Relaxed structures from a DFT study of AlSb (F-43m) with Ge on 3.12% of the Al sites (5.4×10²⁰ cm⁻³); periodic array of neutral dopants, at the undoped r2SCAN+rVV10 lattice

They can include metastable forms, forms that only their symmetry keeps from distorting, and reference structures, such as a clean host or a free molecule. Many lattices were held, and may come from another functional.

A doped cell (31 Al, 1 Ge and 32 Sb atoms, net moment 0.3 μB), relaxed in r2SCAN on the undoped crystal's lattice:
64
Lattice="12.3163 0 0 0 12.3163 0 0 0 12.3163" pbc="T T T"
Ge 0 0 0
Al 6.158 0 0
Al 9.23 3.086 0.007
Al 0 6.158 0
Al 6.158 6.158 0
Al 3.086 9.23 0.007
Sb 7.695 1.54 1.54
Sb 4.62 4.62 1.54
Sb 10.776 4.621 1.54
Sb 1.54 7.695 1.54
Sb 7.696 7.696 1.54
Sb 4.621 10.776 1.54
Sb 1.574 1.574 1.574
Sb 10.743 10.743 1.574
Al 9.23 0.007 3.086
Al 6.156 3.08 3.08
Al 12.309 3.086 3.086
Al 3.08 6.156 3.08
Al 9.237 6.161 3.08
Al 0.007 9.23 3.086
Al 6.161 9.237 3.08
Al 3.086 12.309 3.086
Sb 4.62 1.54 4.62
Sb 10.776 1.54 4.621
Sb 1.54 4.62 4.62
Sb 7.698 4.618 4.618
Sb 4.618 7.698 4.618
Sb 10.776 7.696 4.62
Sb 1.54 10.776 4.621
Sb 7.696 10.776 4.62
Al 0 0 6.158
Al 6.158 0 6.158
Al 3.08 3.08 6.156
Al 9.237 3.08 6.161
Al 0 6.158 6.158
Al 6.158 6.158 6.158
Al 3.08 9.237 6.161
Al 9.237 9.237 6.156
Sb 1.54 1.54 7.695
Sb 7.696 1.54 7.696
Sb 4.618 4.618 7.698
Sb 10.776 4.62 7.696
Sb 1.54 7.696 7.696
Sb 7.698 7.698 7.698
Sb 4.62 10.776 7.696
Sb 10.776 10.776 7.695
Al 3.086 0.007 9.23
Al 0.007 3.086 9.23
Al 6.161 3.08 9.237
Al 3.08 6.161 9.237
Al 9.237 6.156 9.237
Al 6.156 9.237 9.237
Al 12.309 9.23 9.23
Al 9.23 12.309 9.23
Sb 10.743 1.574 10.743
Sb 1.574 10.743 10.743
Sb 4.621 1.54 10.776
Sb 1.54 4.621 10.776
Sb 7.696 4.62 10.776
Sb 4.62 7.696 10.776
Sb 10.776 7.695 10.776
Sb 7.695 10.776 10.776
Al 3.086 3.086 12.309
Al 9.23 9.23 12.309
